DFT results

Compound & Space group & Case & Theory & Remark & Result & lab value \\
\hline
AlB2-type LuB$_2$ & #191 & - & r²SCAN+D3 & - & lattice constant a 3.217 Å; lattice constant c 3.674 Å & a = 3.246, c = 3.704 Å (hexagonal) \\
orthorhombic Ag2SO4 & Fddd & - & r²SCAN+rVV10 & - & volume 13.4 Å³/atom & volume = 13.40 Å³/atom (diffraction) \\
CdI2-type MnI$_2$ & - & - & PBE+D3 & D3 may have made this false & lattice constant a 4.064 Å; lattice constant c 6.701 Å & a = 4.146 Å (hexagonal) \\
cubic Al$_2$Mn$_3$Si$_3$O$_{12}$ & #230 & - & SCAN & - & bulk modulus 178 GPa & bulk modulus = 178.8 GPa (Brillouin scattering) \\
1:2 ordered perovskite Ta$_2$MgBa$_3$O$_9$ & - & - & DFT (r2SCAN) & - & volume 13.8 Å³/atom & volume = 13.65 Å³/atom (diffraction) \\
B20 RuGe & P213 & - & BLYP & - & lattice constant a 5.010 Å & a = 4.85 Å (cubic) \\
orthorhombic iridium sulfide IrS$_2$ & #62 & - & BEEF-vdW & - & energy of formation -0.36 eV/atom & formation enthalpy = -33 kcal/mol, or -0.477 eV/atom (298 K) \\
orthorhombic La-Ni compound La$_3$Ni & #62 & - & DFT-PBEsol & - & lattice constant a 7.005 Å; lattice constant b 9.992 Å; lattice constant c 6.450 Å & - \\
InZr$_2$C MAX phase & - & - & vdW-DF-cx & - & isotropic shear modulus 88.1 GPa; isotropic Young's modulus 215 GPa; isotropic Poisson's ratio 0.219; elastic constant C11 264 GPa; elastic constant C12 67.2 GPa; elastic constant C13 64.4 GPa & - \\
orthorhombic SbO$_2$ & #33 & - & LAK & - & calculated band gap 2.70 eV & band gap = 3.26 eV (powder, UV-vis absorption at room temperature) \\
CsYTe3O8 & R-3 & - & HSEsol & - & energy of formation -1.75 eV/atom & - \\
Ba3GeS5 & Pnma & - & optB88-vdW & - & energy of formation -1.77 eV/atom & - \\
type-a CuKF$_3$ & - & - & vdW-DF3-opt2 & without LO-TO splitting & top optical phonon 469 cm-1 & - \\
filled skutterudite Fe$_4$PrP$_{12}$ & - & - & revTPSS & - & lattice constant a 7.743 Å & a = 7.815 Å (X-ray diffraction) \\
anti-ReO3 Cu$_3$N & - & - & DFT-PBEsol & - & energy of formation 0.28 eV/atom & formation enthalpy = 17.8 kcal/mol, or 0.193 eV/atom (298 K) \\
orthorhombic barium hydride BaH$_2$ & #62 & - & PBE0 & - & volume 18.4 Å³/atom & volume = 18.54 Å³/atom (diffraction) \\
α-GaF$_3$ & - & - & BEEF-vdW & - & lattice constant a 5.090 Å; lattice constant c 13.367 Å & a = 5.012, c = 12.99 Å (293 K, diffraction) \\
Pd2MnSn & Fm-3m & - & SCAN & - & spin moment of Mn 4.20 μB & ordered moment = 4.2 μB (for Mn) \\
half-Heusler ZnLiP & - & r2SCAN-optimized structure & G₀W₀@HSE06 & - & calculated band gap 2.27 eV & band gap = 2.04 eV (optical measurement at room temperature) \\
stibnite Sb2S3 & Pnma & - & optB88-vdW & - & calculated band gap 1.27 eV & band gap = 1.7 eV (orthorhombic, 300 K) \\
AlCl3 & #12 & - & hybrid DFT (HSE06) & - & lattice constant a 5.975 Å; lattice constant b 10.349 Å; lattice constant c 6.994 Å; cell angle β 105.75 degrees & a = 5.914, b = 10.234, c = 6.148 Å (diffraction structure refinement, on the paper's own axes) \\
monoclinic potassium indium selenide KInSe$_2$ & #15 & - & vdW-DF3-opt2 & it relaxed far from the starting structure & lattice constant a 11.488 Å; lattice constant b 11.443 Å; lattice constant c 15.560 Å; cell angle β 99.80 degrees & - \\
strontianite (SrCO$_3$) & #62 & - & DFT-PBE & - & energy of formation -2.29 eV/atom & formation enthalpy = -1220.1 kJ/mol (298 K) \\
trigonal cesium hafnium fluoride Cs$_2$HfF$_6$ & #164 & - & PBE0 & - & energy of formation -3.60 eV/atom & - \\